Compound & Symmetry & System & Theory & Remark & Result & lab value \\
\hline
HfZrO4 & P21/m & Bi substituting for Hf, 1 in 4 & DFT-PBEsol & doubtful: the moment doesn't fit the electron count, so bands are partly filled on this k-mesh & cell spin magnetic moment 0.682 μ_B; largest local magnetic moment (spin contribution) 0.125 μ_B & - \\
ZrTiSi2 & Pmn21 & (100) surface, 9.2 Å film & DFT-PBEsol & - & density of states within about 0.2 eV of the Fermi energy 0.520 states/eV per atom & - \\
L12 Fe$_{3}$Pt & - & (111) surface, thickness t = 4.2 Å & DFT-PBEsol & - & density of states within about 0.2 eV of the Fermi energy 1.272 states/eV per atom; largest local magnetic moment (spin contribution) 2.773 μ_B & - \\
δ′-NbN & P6$_{3}$/mmc, No. 194 & (10-10) surface, thickness t = 5.2 Å & DFT-PBE & - & work function Φ 3.53 eV & NbN (phase not stated): work function 3.92 eV \\
trigonal InGa$_{2}$Al$_{3}$N$_{6}$ & P3m1, No. 156 & neutral antisite Al on the In sublattice, 48-atom simulation cell, with respect to the elemental phases & PET-OMat-S (machine-learned potential) & - & ΔE$_{f}$ -3.64 eV & - \\
tetragonal LaSnPb$_{2}$ & P4/mmm, No. 123 & - & PBE+D3(BJ) & - & incompressibility 56 GPa & - \\
Mo4S5SeTe2 & Cm & sheet, 1 layer & PBE0@PBE & doubtful & electron affinity 3.04 eV & - \\
tetragonal ScTaO$_{4}$ & I-4m2, No. 119 & (100) surface, thickness t = 3.9 Å & DFT-HSE06 & - & electron affinity 2.59 eV & - \\
InGaN2 & R-3m & - & optB88-vdW & doubtful: it includes the strain energy of another functional's geometry & enthalpy of formation 0.07 eV/atom & - \\
rhombohedral Mo$_{2}$P$_{2}$O & R-3m, No. 166 & (0001) surface, thickness t = 18.6 Å & DFT-r2SCAN & - & density of states within about 0.2 eV of the Fermi energy 0.721 states/eV per atom & - \\
delafossite PdCoO$_{2}$ & - & (11-20) surface, thickness t = 7.2 Å & DFT (LDA) & - & density of states within about 0.2 eV of the Fermi energy 0.638 states/eV per atom & - \\
α-HgS & - & - & SCAN & - & calculated band-gap energy 1.25 eV & band gap 2.0 eV (α (cinnabar, hexagonal)) \\
orthorhombic LaAg$_{2}$ & Imma, No. 74 & (110) surface, thickness t = 6.0 Å & r2SCAN+SOC & doubtful: it includes the strain energy of another functional's geometry & specific surface energy 1.03 J/m2 & - \\
cubic Fe & Fm-3m, No. 225 & (001) surface, thickness t = 3.4 Å & DFT-PBEsol & doubtful & work function Φ 4.94 eV & Fe (bcc, Im-3m): work function 4.68 eV (single crystal, (001) face) \\
rhombohedral In$_{3}$Ga$_{3}$PAs$_{5}$ & R3, No. 146 & neutral antisite P on the In sublattice (site 2 of 3), 24-atom simulation cell, with respect to the elemental phases & PBE+D4 & doubtful: it includes the strain energy of another functional's geometry & ΔE$_{f}$ 1.61 eV & - \\
orthorhombic Mn$_{2}$Ru$_{3}$ & Immm, No. 71 & (001) surface, thickness t = 19.9 Å & DFT-PBE & not the ground state & work function Φ 4.30 eV & - \\
Nb$_{2}$CSn MAX phase & - & Sb-on-Sn substitution, 12.5% Sb-doped & DFT-PBEsol & - & density of states within about 0.4 eV of the Fermi energy 0.488 states/eV per atom & - \\
hexagonal NbVN$_{2}$ & P-6m2, No. 187 & (11-20) surface, thickness t = 8.6 Å & DFT (LDA) & - & calculated band-gap energy 0.00 eV & - \\
vacancy-ordered double perovskite Cs$_{2}$PtBr$_{6}$ & - & (110) surface, thickness t = 11.3 Å & DFT-r2SCAN & - & VBM depth below vacuum 6.60 eV & - \\
tetragonal Lu$_{2}$NbVO$_{8}$ & I-4, No. 82 & neutral Li interstitial, 24-atom simulation cell, with respect to the elemental phases & DFT-PBEsol & - & ΔE$_{f}$ -0.34 eV & - \\
LaAl2Ge2 & P-3m1 & Si substituting for Ge, 1 in 12 & LAK & doubtful: it includes the strain energy of another functional's geometry & substitution energy 0.07 eV & - \\
BaAgAs & P63/mmc & (11-20) surface, 6.8 Å film & DFT (LDA) & - & specific surface energy 0.96 J/m2 & - \\
monoclinic In$_{4}$GaAlN$_{6}$ & Cm, No. 8 & - & DFT-PBEsol & - & volume per atom 13.8 Å3/atom & - \\
CdHgZn3S5 & R3m & (11-20) surface, 3.9 Å film & DFT-PBE & - & electron affinity 3.67 eV & - \\
tetragonal Li$_{2}$AgSn$_{2}$ & I4$_{1}$/amd, No. 141 & (001) surface, thickness t = 14.9 Å & PBE+D3 & - & density of states within about 0.2 eV of the Fermi energy 0.444 states/eV per atom & - \\
orthorhombic ordered Ge$_{0.5}$Si$_{0.5}$O$_{2}$ & Cmmm, No. 65 & (100) surface, thickness t = 12.3 Å & MACE-MPA-0 (machine-learned potential) & - & specific surface energy 1.09 J/m2 & - \\
Al2NP & P3m1 & (11-20) surface, 5.2 Å film & DFT-HSE06 & - & VBM depth below vacuum 5.94 eV & - \\
monoclinic LiNH$_{2}$O$_{3}$ & P2$_{1}$/c, No. 14 & - & rev-vdW-DF2 & - & volume per atom 10.1 Å3/atom & volume 10.53 Å³/atom (diffraction) \\
trigonal Cd$_{3}$SeTe$_{2}$ & P3m1, No. 156 & (11-20) surface, thickness t = 4.5 Å & DFT-PBE & doubtful: it includes the strain energy of another functional's geometry & specific surface energy 0.14 J/m2 & - \\
monoclinic HfZr$_{2}$GeO$_{8}$ & Pm, No. 6 & neutral O monovacancy (site 4 of 8), 24-atom simulation cell, with respect to the elemental phases & MACE-MPA-0 (machine-learned potential) & - & ΔE$_{f}$ 3.68 eV & - \\
tetragonal Pb$_{4}$SnSe$_{5}$ & I4/mmm, No. 139 & (100) surface, thickness t = 8.6 Å & DFT-PBEsol & - & VBM depth below vacuum 4.48 eV & - \\
polar orthorhombic ZrO$_{2}$ & - & - & DFT-PBEsol & - & volume per atom 11.2 Å3/atom & volume 11.28 Å³/atom (diffraction) \\